Simulation summary

Ba2Zn3F10 [C2/m] | r2SCAN+rVV10 | E_form: -3.30 eV per atom
AlPd [P2₁3] | DFT-r2SCAN | electrical resistivity of a square nanowire 8 nm wide at room temperature (r2SCAN, with any SOC correction): 36.1 μΩ-cm | electron momentum relaxation time at room temperature (Drude model): 20.6 fs | phonon-limited resistivity at 77 K from the Ziman formula (r2SCAN, including any spin-orbit correction): 1.79 μΩ-cm | plasma energy ħω_p (r2SCAN): 4.22 eV | (1/ρ)(dρ/dT) of the phonon-limited resistivity at room temperature in r2SCAN with any SOC correction: 0.380 % per K | resistivity anisotropy ρ_max/ρ_min (r2SCAN, with any spin-orbit correction): 1.00
Al₄GdNd₃O₁₂ [Pm] | DFT-r2SCAN (remark: without scattering by spins) | lattice thermal conductivity along the a axis at room temperature from the Boltzmann transport equation with r2SCAN: 7.20 W m-1 K-1 | lattice thermal conductivity along the b axis at room temperature (BTE, r2SCAN): 5.69 W m-1 K-1 | lattice thermal conductivity κL in the c direction at room temperature from the phonon BTE with the r2SCAN functional: 7.40 W m-1 K-1 | average LTC at room temperature excluding isotope scattering, from r2SCAN Boltzmann transport calculations: 6.79 W m-1 K-1 | lattice contribution to the thermal conductivity at room temperature, maximized over direction (Boltzmann equation, r2SCAN functional): 7.40 W m-1 K-1
SmMgTl [P-62m] | DFT-r2SCAN | average volume per atom: 26.3 Å³/atom [experiment: volume = 25.92 Å³/atom (diffraction)]
LiAlAs2O7 [C2] | the Bethe-Salpeter equation for an X-ray absorption spectrum (on r2SCAN's bands) (remark: at one of O's 4 sites) | σ_abs at the first O K-edge XAS peak (BSE): 2.49 Mb
Sr2ZnMoO6 [I4/m], bands: hse06, direction: fastest, kelvin: 300, field: 300, length: 50, deformation: 0.5 | ensemble Monte Carlo (on r2SCAN's valleys corrected by HSE06, with an input set by hand) (remark: with an input chosen by hand, with imaginary phonons left out, with couplings borrowed from higher states) | peak electron drift velocity: 0.79 10⁷ cm/s | electric field to reach 90% of the maximum electron drift velocity: 1300 kV/cm | v_drift (electrons, F = 300 kV/cm): 0.40 10⁷ cm/s | mean electron energy ⟨E⟩ (F = 300 kV/cm): 0.056 eV | transient electron drift velocity averaged over the initial 50 nm at 300 kV/cm: 0.40 10⁷ cm/s | longitudinal electron mobility (∥ E, Monte Carlo): 20 cm² V⁻¹ s⁻¹
RuMgLaBaO₆ [Pc] | DFT-r2SCAN | reflectivity at 58.4 nm (TDDFT): 14.1 % | reflectivity at 30.4 nm (TDDFT): 1.41 % | attenuation length at a wavelength of 58.4 nm from time-dependent DFT: 5.3 nm | attenuation length at a wavelength of 30.4 nm from time-dependent DFT: 20.2 nm
Ca₃Al₂O₆ (tricalcium aluminate) [R3c] | DFT-HSE06 | computed energy band gap: 5.59 eV
Zr3SnO8 [P-43m] | Boltzmann equation in r2SCAN | wave-like tunneling fraction of the lattice thermal conductivity at room temperature from the Boltzmann transport equation with r2SCAN: 16.07 % | κL anisotropy (max/min) at room temperature from the r²SCAN phonon BTE: 1.00 | smallest eigenvalue of the κL tensor at room temperature (r2SCAN-BTE): 4.17 W m-1 K-1 | mean relative phonon linewidth at room temperature (BTE, r2SCAN): 3.52 % | mean phonon thermal conductivity at room temperature calculated with the r2SCAN functional: 4.17 W m-1 K-1
K2NiF4-type distrontium ruthenate | revTPSS | density: 5.92 g/cm^3 | D(EF): 0.34 per eV per atom [experiment: density = 5.911 g/cm³ (K2NiF4 type)]
AgRhNd₂ [P2₁/m], wavelength: 300, thickness: 10 | r2SCAN, for the best-conducting or the mean polarisation (remark: above a zero of ε1 at 1.68 eV that is too damped to count) | Epl of the lowest plasmon mode (best-conducting or average polarization): 11.64 eV
Zn₂CdMg₂Te₅ [C2] | DD-RSH-CAM with spin-orbit coupling | computed energy band gap: 2.76 eV
V₂CuCaO₇ [P2/c] | r2SCAN+U (remark: the magnetic order is undecided) | total magnetic moment per atom: 0.00 μB/atom
Tl3PrS3 [R-3], window: 150 450 | HSE06+D3 (remark: relaxed again to a volume 10% smaller than its try's) | Raman shift of the strongest line from 150 to 450 cm⁻¹ calculated with HSE06: 153 1/cm | dS/dΩ of the strongest Raman line within 150–450 cm⁻¹ (HSE06): 1165.8 10⁻⁹ per cm and steradian | HSE06 Raman efficiency summed over all non-longitudinal modes between 150 and 450 cm⁻¹: 2823.7 10⁻⁹ per cm and steradian | fraction of the full spectrum's integrated Raman intensity due to the strongest line from 150 to 450 cm⁻¹, calculated with HSE06: 20 % | HSE06 maximum zone-center phonon frequency without the non-analytical term correction: 292 1/cm
GaNaP [C2/m] | DFT-r2SCAN | E_form: -0.51 eV per atom
ScZn₂SbO₆ [R3], temperature: 300, mass of: Zn, mass: 24.3 | Boltzmann equation in PET-MAD, on a structure that the potential relaxed and DFT didn't, with Zn's mass set to 24.3 | coherence fraction κC/κL at room temperature (MLIP, BTE, one element's mass changed): 9.05 % | proportion of heat-carrying phonon scattering due to 4-phonon interactions at room temperature (Peierls-Boltzmann equation, machine-learning force field, one element assigned a different mass): 14.3 % | mean free path Λ50 at which the normalized cumulative κ_lat reaches 0.5 (BTE with an ML potential, one element's mass modified, T = 300 K): 28.5 nm | a-axis lattice thermal conductivity at room temperature (BTE, machine-learned potential, atomic mass of one element modified): 5.82 W m-1 K-1 | lattice thermal conductivity along the b axis at room temperature from the Boltzmann transport equation using a machine-learning potential with the atomic mass of one element changed: 5.82 W m-1 K-1 | lattice thermal conductivity along the c axis at room temperature (BTE, machine-learning potential) with the atomic mass of one element changed: 5.68 W m-1 K-1